Simulation summary

MACE-MPA-0 (machine-learned potential) predicts that TiAs in Fm-3m has an isotropic shear modulus μ (Hill approximation) of 71.67 GPa, a Hill-averaged Young's modulus of 177.3 GPa, a C11 of 301.5 GPa, a C12 of 17.86 GPa, a C44 of 43.68 GPa and a polycrystalline Poisson's ratio ν (Hill average) of 0.237. PET-MAD-S 1.6+D3(BJ) (machine-learned potential) gives GeSi4C5 in I-4m2 (cell parameters taken from PbSi4C5) an isotropic shear modulus μ (Hill approximation) of 157.1 GPa, a Hill-averaged Young's modulus of 347.6 GPa, a C11 of 384.7 GPa, a C12 of -9.94 GPa, a C13 of 65.07 GPa and a C33 of 314.2 GPa. modified Tersoff (force field) predicts that R8 Si (remark: doubtful: it relaxed to a cell whose proportions differ from the given one's by over 8%) has an isotropic shear modulus μ (Hill approximation) of 30.78 GPa, a Hill-averaged Young's modulus of 83.96 GPa, an energy difference ΔE relative to the diamond-type (A4) structure of 220.5 meV per atom, a polycrystalline Poisson's ratio ν (Hill average) of 0.364, a theoretical Vickers hardness (Hv, empirical model) of 4.648 GPa and an isotropic aggregate VP of 7.409 km s⁻¹. Experimentally, Si (Fd-3m) has a shear modulus of 63.7 GPa (300 K, sqrt(C44(C11-C12)/2) from single-crystal constants), a Young's modulus of 162 GPa, a Poisson's ratio of 0.23 (polycrystal), a Vickers hardness of 12 GPa and a longitudinal speed of sound of 9.1 km/s. PBE+D3(BJ) gives MgI2 in R-3m an isotropic shear modulus μ (Hill approximation) of 10.43 GPa, a Hill-averaged Young's modulus of 26.11 GPa, a C11 of 49.25 GPa, a C12 of 13.50 GPa and a C13 of 6.13 GPa. PET-OMAD-S (machine-learned potential) predicts that Ta2TiW2C5 in C2/m has an isotropic shear modulus μ (Hill approximation) of 158.2 GPa, a Hill-averaged Young's modulus of 405.6 GPa, a polycrystalline Poisson's ratio ν (Hill average) of 0.282, an isotropic aggregate VP of 6.259 km s⁻¹, a vt (polycrystal) of 3.450 km s⁻¹ and a Debye temperature from elastic constants of 523.4 K. DFT-PBE gives WO3 in P4/nmm an isotropic shear modulus μ (Hill approximation) of 90.86 GPa, a Hill-averaged Young's modulus of 228.2 GPa, a C11 of 333.0 GPa, a C12 of 190.4 GPa and a C13 of 83.63 GPa. DFT-r2SCAN predicts that InGaAlAs3 in P3m1 has an isotropic shear modulus μ (Hill approximation) of 38.76 GPa, a Hill-averaged Young's modulus of 97.47 GPa, a C11 of 123.6 GPa, a C12 of 40.54 GPa and a C13 of 34.01 GPa. EAM (force field) gives TaCoAl in Cmmm (remark: doubtful: it relaxed to a cell whose proportions differ from the given one's by over 8%) an isotropic shear modulus μ (Hill approximation) of 44.96 GPa, a Hill-averaged Young's modulus of 122.7 GPa, a polycrystalline Poisson's ratio ν (Hill average) of 0.365, an isotropic aggregate VP of 4.597 km s⁻¹, a vt (polycrystal) of 2.122 km s⁻¹ and a Debye temperature from elastic constants of 289.9 K. PET-OMat-S (machine-learned potential) gives Fe3Co4Ni2Sn3 in P-3m1 an isotropic shear modulus μ (Hill approximation) of 23.70 GPa, a Hill-averaged Young's modulus of 67.51 GPa, a C11 of 219.4 GPa, a C12 of 124.3 GPa, a C13 of 105.4 GPa and a C33 of 225.5 GPa. PET-OMat-S (machine-learned potential) predicts that cubic PbTiO3 in Pm-3m has an isotropic shear modulus μ (Hill approximation) of 89.18 GPa, a Hill-averaged Young's modulus of 227.7 GPa, a C11 of 277.3 GPa, a C12 of 116.2 GPa and a C44 of 95.48 GPa. As measured, it has a C11 of 234 GPa (cubic paraelectric, 783 K) and a C44 of 62 GPa (cubic paraelectric, 783 K). As measured, PbTiO3 (P4mm) has a Young's modulus of 81 GPa (298 K). MACE-MPA-0 (machine-learned potential) gives Fe2CoPdNi4 in C2/m an isotropic shear modulus μ (Hill approximation) of 94.92 GPa, a Hill-averaged Young's modulus of 245.0 GPa, a polycrystalline Poisson's ratio ν (Hill average) of 0.290, an isotropic aggregate VP of 5.995 km s⁻¹, a vt (polycrystal) of 3.259 km s⁻¹ and a Debye temperature from elastic constants of 474.3 K. PET-OMat-S (machine-learned potential) predicts that LaMg2Ge2 in P-3m1 has an isotropic shear modulus μ (Hill approximation) of 23.17 GPa, a Hill-averaged Young's modulus of 60.36 GPa, a C11 of 86.35 GPa, a C12 of 36.36 GPa, a C13 of 38.84 GPa and a C33 of 62.79 GPa.